[DFT-PBEsol] ZrSiO4 [F-43m] (remark: without LO-TO splitting): highest-frequency Γ mode without LO–TO splitting = 1049 cm-1 [experiment: ZrSiO4 (zircon, tetragonal, I41/amd): highest zone-centre phonon = 1008 cm⁻¹ (Raman spectroscopy)]
[DFT-PBE] K3CrF7 [P4/mbm]: formation energy per atom = -2.72 eV atom⁻¹
[PBE+D3(BJ)] HfPtS4 [P2/m], +1% biaxial strain in the (100) plane: ΔE vs. the undeformed cell = 1.632 meV per atom, average in-plane stress (σ_xx + σ_yy)/2 (tensile > 0) = 1.429 GPa
[DFT-PBEsol] InGa5P3As3 [Pm], -3% uniaxial strain along [100]: unit-cell parameter a = 6.678 Å, unit-cell edge length b = 4.016 Å, c = 9.783 Å, volumetric mass density = 4.944 g cm⁻³, average distance from each atom to its closest neighbor = 2.377 Å, minimum first-shell coordination distance d_min of Ga = 2.308 Å
[DFT-PBE] Ti2Pt2GeSi [R3m], -0.8% biaxial strain in the (0001) plane: strain along the (0001) plane normal = 0.619 %
[r2SCAN+rVV10] InSb [P4/mmm]: atomic volume = 28.4 Å³ per atom [experiment: InSb (F-43m): volume = 33.85 Å³/atom (diffraction)]
[RPBE] Ti2WMoSi4 [Pm] (remark: doubtful: it includes the strain energy of another functional's geometry): formation energy per atom = -0.42 eV atom⁻¹
[MACE-MPA-0 (machine-learned potential)] CuSnP2 [I-42d]: formation energy per atom = -0.03 eV atom⁻¹